Calculated properties

Task: estimate the r2SCAN+rVV10 result for the CrMnSi2 (101) surface (P2_1).
Answer: vacuum work function 5.0 eV

Q: What does r2SCAN+rVV10 give for Cs6Ag3Ta2SbTe12 (Cc)?
A: The computed bandgap is 1.5 eV.

Q: What does DD-r2SCANH give for Sc2Al2Si11C11O6 (P3m1)?
A: The computed bandgap is 3.0 eV.

Q: What does r2SCAN+rVV10 give for In4SnSe2S6 (Cm)?
A: The net magnetic moment μ is 0.0 μ_B/atom.

Q: What does r²SCAN give for Ra3GaN3 (P4/mmm)?
A: The net magnetic moment μ is 0.0 μ_B/atom.

Q: What does GGA-PBEsol give for LaPd2Ga3 (P6/mmm)?
A: The net magnetic moment μ is 0.0 μ_B/atom.

Task: estimate the r²SCAN result for KMoO3(OH) (P2_12_12_1).
Answer: heat of formation -1.9 eV/atom

Task: estimate the r²SCAN result for pyrochlore Sr2Bi2O7 (remark: the magnetic order is undecided).
Answer: maximum magnetic moment on an individual atom 0.27 μB, saturation magnetization 0.02 T, magnitude of the spin polarization at the Fermi level 70 % and energetic preference for ferromagnetism over the lowest-lying alternative ordering 2 meV per magnetic atom

Task: estimate the r²SCAN result for Ca2TiO4 (Pbam).
Answer: computed bandgap 3.1 eV

Q: What does r2SCAN+rVV10 give for YHgIO6 (P312)?
A: The computed direct band gap is 1.46 eV and the computed Eg (with SOC) is 1.06 eV.

Q: What does r²SCAN give for the KV4S8 (10-17) surface (R3m)?
A: The specific surface energy is 0.2 J m-2.

Task: estimate the r²SCAN result for the LaCeN3 (100) surface (Cmcm).
Answer: vacuum work function 2.0 eV

Task: estimate the HSE result for TeO3 (Pnma).
Answer: computed direct band gap 3.04 eV and computed Eg (with SOC) 3.01 eV
When TeO3 (VF3-type rhombohedral (phase I, beta-TeO3), R-3c) is measured, the band gap is 3.25 eV (powder).

Task: estimate the r2SCAN+U result for LiCuO2 (P21/m).
Answer: V/N 9 Å3/atom

Task: estimate the r2SCAN+rVV10 result for BaCu2O4 (Pnma).
Answer: K0 62 GPa

Q: What does r²SCAN give for GdSi62P (R3m)?
A: The calculated density is 2.45 g/cc, the energy relative to competing phases is 78 meV atom⁻¹ and the cohesive energy per atom is 4.62 eV/atom.

Task: estimate the r2SCAN+rVV10 result for a neutral Pb monovacancy in SrPbSe2 (R-3m) (Pb-rich).
Answer: E_f 3.1 eV

Q: What does r2SCAN+rVV10 give for the (011) surface of CdZnPBr (Pna21)?
A: The specific surface energy is 0.4 J m-2.

Q: What does r2SCAN+rVV10 give for PbBe4Hf4Te4 (C2/m)?
A: The modulus of rigidity is 37 GPa and the tensile modulus is 92 GPa.

Q: What does r²SCAN give for TiRe2FeAl2 (C2/m)?
A: The maximum magnetic moment on an individual atom is 2.58 μB, the saturation magnetization is 0.00 T, the magnitude of the spin polarization at the Fermi level is 0.00 % and the energetic preference for ferromagnetism over the lowest-lying alternative ordering is -20 meV per magnetic atom.

Q: What does r²SCAN give for the (10-11) surface of Zr15WN16 (P-6m2)?
A: The specific surface energy is 1.8 J m-2.

Q: What does r²SCAN give for Nb3VWReB4 (Pm)?
A: The V/N is 12 Å3/atom.

Q: What does r²SCAN give for HfCuSi (Pnma)?
A: The modulus of rigidity is 95 GPa and the tensile modulus is 239 GPa.

Task: estimate the r²SCAN result for Zr5AgHg2 (P4_2/mcm).
Answer: net magnetic moment μ 0.0 μ_B/atom

Q: What does r²SCAN give for Ag3Mg2AsO6 (P3112)?
A: The modulus of rigidity is 47 GPa and the tensile modulus is 126 GPa.

Q: What does r²SCAN give for the (10-14) surface of ZrWC2 (R-3m)?
A: The vacuum work function is 3.4 eV.

Task: estimate the r2SCAN+rVV10 result for Se2S7 (P3_1).
Answer: calculated density 2.48 g/cc, energy relative to competing phases 42 meV atom⁻¹ and cohesive energy per atom 2.95 eV/atom

Q: What does r2SCAN+rVV10 give for V3O6(AsO4) (P-4m2)?
A: The V/N is 12 Å3/atom.

Task: estimate the r²SCAN result for CaNdIn2As3 (P3m1).
Answer: heat of formation -1.0 eV/atom

Task: estimate the r²SCAN result for Lu15IrO24 (C2).
Answer: calculated density 9.60 g/cc, energy relative to competing phases 53 meV atom⁻¹ and cohesive energy per atom 7.07 eV/atom

Q: What does r2SCAN+U+rVV10 give for Co8CrTi4Si16O51 (P1)?
A: The modulus of rigidity is 23 GPa and the tensile modulus is 57 GPa.

Q: What does r²SCAN give for the GdRh3 (01-15) surface (R-3m)?
A: The specific surface energy is 1.9 J m-2.